First-principles data

According to GFN1-xTB (tight binding), NbWTi2Se8 in P3m1 (at 6 GPa) has a N(E) within ~0.4 eV of E_F of 0.828 states/eV per atom.

According to DFT (PBEsol), SnSi2Ge3 in P3m1 (-1.5% uniaxial strain along [1-100]) has a length of lattice vector a of 4.018 Å, a cell length c of 9.970 Å, a density of 4.636 g/cm^3, an average nearest-neighbour interatomic distance of 2.430 Å, a shortest bond length from Ge to its first coordination sphere of 2.399 Å and a longest Ge bond length in the first coordination shell of 2.636 Å.

At the MACE-MPA-0 (machine-learned potential) level, CGe₂O₆ in C222, No. 21 (remark: without LO-TO splitting) shows a highest phonon wavenumber at q = 0 (without LO–TO splitting) of 1066 cm⁻¹.

In experiments on WO3 (P6/mmm), the volume is 14.99 Å³/atom (diffraction). According to PET-OMat-S (machine-learned potential), hexagonal tungstic oxide in P6/mmm, No. 191 has a V/N of 15.7 Å³ per atom.

According to GFN1-xTB (tight binding), a 2D form of zirconium(IV) sulfide (both in-plane lattice constants changed by -2%) has a lowest zone-center optical phonon frequency (negative if imaginary) of 179.2 cm⁻¹.

When FeI2 (P-3m1) is measured, the ordered moment is 3.7 μB (for Fe). At the rev-vdW-DF2 level, FeI2 in P-3m1 shows a maximum local spin moment of 3.339 μ_B.

According to DFT (PBE), CuPt-ordered Ga2PAs in R3m (+0.75% biaxial strain in the (0001) plane) has a directionally averaged hole effective mass (harmonic mean) of 0.111 mₑ, a strain energy per atom of 1.159 meV atom⁻¹ and an average of the two in-plane principal stresses (tension taken as positive) of 1.201 GPa.

At the HSE06@PBE level, BaCaO₆Zr₂ in P4/mmm, No. 123 (at 5 GPa) shows a theoretical min. direct gap of 5.497 eV.